With r2SCAN+D3(BJ), we obtain for trigonal Sc₂H₂FBr₃ (#156) a V/N of 17 Å³/atom. Calculations on tetragonal Sb₂InSn (#123) (-2% biaxial strain in the (001) plane) with DFT-HSE06 yield a V/N of 27 Å³/atom. With DFT-HSE06, we obtain for Mg3Cd2ZnO6 (P3m1) a V/N of 13 Å³/atom. With r2SCAN+D3(BJ), we obtain for trigonal Zr₃S₂Se₂Te₂ (#164) (P-3m1 order with 17% unlike pairs) a V/N of 26 Å³/atom. Calculations on tetragonal Fe₅WSi₄ (#123) with HSE12s yield a V/N of 10 Å³/atom. Calculations on rhombohedral Cd₄ZnS₅ (#160) (+0.8% biaxial strain in the (0001) plane) with Stillinger-Weber (force field) yield a V/N of 24 Å³/atom. With optB88-vdW, we obtain for 2H-LiTaS₂ a V/N of 16 Å³/atom. Calculations on PdAuAl2 (P-3m1) with DFT-r2SCAN yield a V/N of 17 Å³/atom. With optPBE-vdW, we obtain for monoclinic Ba₄SnGeBi₄ (#8) (+1.2% biaxial strain in the (010) plane) a V/N of 40 Å³/atom. Calculations on beta-oxygen (O) (-1% biaxial strain in the (0001) plane) with HSE06+D3 (remark: doubtful: two programs disagree under rVV10) yield a V/N of 19 Å³/atom. With LAK, we obtain for rhombohedral CsS₃F (#160) a V/N of 36 Å³/atom. With DFT (LDA), we obtain for D019 Fe3Ge (P63/mmc) a V/N of 11 Å³/atom. Measurements on it find a volume of 12.21 Å³/atom (diffraction). Calculations on rhombohedral Ba₂PtCu (#160) with optB88-vdW yield a V/N of 37 Å³/atom. With r2SCAN+D3(BJ), we obtain for monoclinic ZrSeTe (#11) a V/N of 29 Å³/atom. Calculations on BaTa2S6 (C2/m) (+2% biaxial strain in the (100) plane) with DFT-PBEsol yield a V/N of 27 Å³/atom. Calculations on orthorhombic MgHg₃Se₄ (#25) with DFT-r2SCAN yield a V/N of 29 Å³/atom. With DFT-PBEsol, we obtain for rhombohedral Ca₃Ni₈In (#160) (at 15 GPa) a V/N of 13 Å³/atom. Calculations on Zr2V3Mo2 (R-3m) with DFT-PBEsol yield a V/N of 16 Å³/atom. Calculations on orthorhombic Nb₃Mo₁₃ (#38) (at 10 GPa) with HISS yield a V/N of 15 Å³/atom. With PET-OMAD-S (machine-learned potential), we obtain for PbHgSeTe (P3m1) a V/N of 36 Å³/atom. Calculations on monoclinic Cd₂Hg₂ZnSe₃S₂ (#8) (-1% biaxial strain in the (100) plane) with Stillinger-Weber (force field) yield a V/N of 25 Å³/atom. With DFT-r2SCAN, we obtain for orthorhombic Co₃Pd₅ (#25) a V/N of 14 Å³/atom. With DFT-r2SCAN, we obtain for cubic Au₃Sn (#225) a V/N of 19 Å³/atom. With AM05, we obtain for TaCo2 (Fd-3m) a V/N of 12 Å³/atom. In the lab, it shows a volume of 12.59 Å³/atom (diffraction).